First-principles data

Calculations on YGe2 in Cmcm with DFT (r2SCAN) yield a V/N of 21 A^3/atom. With hybrid DFT (HSE06), we obtain for Ac2BeO4 in C2/m a V/N of 14 A^3/atom. With r2SCAN+rVV10, we obtain for cesium hexachlorobismuthate(III) (Cs3BiCl6) in I4/m a V/N of 38 A^3/atom. In experiments on Cs3BiCl6 (C2/c), the volume is 36.04 Å³/atom (diffraction). With r2SCANh, we obtain for Na2SrTiO4 in I-42m a V/N of 14 A^3/atom. Calculations on CuNi3O4 in C2/m with DFT (r2SCAN) yield a V/N of 9 A^3/atom. With DFT (r2SCAN), we obtain for SrNiF4 in Cmc21 a V/N of 13 A^3/atom. Calculations on MgV4O5 in C2/m with DFT (r2SCAN) yield a V/N of 10 A^3/atom. With r2SCAN+rVV10, we obtain for BiInS3 in Pnma a V/N of 25 A^3/atom. With DFT (r2SCAN), we obtain for Na2Ca3Ta2O9 in R32 a V/N of 14 A^3/atom. In the lab, Na2Ca3Ta2O9 (R32) shows a volume of 13.77 Å³/atom (293 K, diffraction). Calculations on Rh4TlAs3 in Imm2 with DFT (r2SCAN) yield a V/N of 17 A^3/atom. With HSEsol, we obtain for KNbS3 in Cmcm a V/N of 27 A^3/atom. With DFT (r2SCAN), we obtain for CoOsAs4 in C2/m a V/N of 16 A^3/atom. Calculations on Mg2ThBr6 in P3m1 with r2SCAN+rVV10 yield a V/N of 28 A^3/atom. Calculations on CdPtO3 in P6322 with hybrid DFT (HSE06) yield a V/N of 13 A^3/atom. Calculations on TiAu2 in I4/mmm (no spin) with DFT (r2SCAN) yield a V/N of 17 A^3/atom. When TiAu2 (I4/mmm) is measured, the volume is 16.74 Å³/atom (diffraction). Calculations on Tl2SiO3 in C2/m with r2SCAN+rVV10 yield a V/N of 18 A^3/atom. Calculations on NpOF3 in R3m with r2SCAN+D4 yield a V/N of 16 A^3/atom. Calculations on cyclooctasulfur oxide (S8O) in P-1 with r2SCAN+D4 yield a V/N of 25 A^3/atom. Experiment gives S8O (Pca21) a volume of 23.66 Å³/atom (diffraction). Calculations on ScBe2 in P63/mmc with rev-vdW-DF2 yield a V/N of 13 A^3/atom. Calculations on La2AgRuO6 in P21/c with DFT (r2SCAN) yield a V/N of 14 A^3/atom. Calculations on Ni6Zn2CN in P4/mmm with DFT (r2SCAN) yield a V/N of 10 A^3/atom. With r2SCAN+rVV10, we obtain for KLi(OH)2·H2O in Cc a V/N of 9 A^3/atom. Calculations on TlAl2AsO6 in Cmcm with r2SCAN+rVV10 yield a V/N of 14 A^3/atom. With DFT (r2SCAN), we obtain for KRuBr6 in F-43m a V/N of 35 A^3/atom.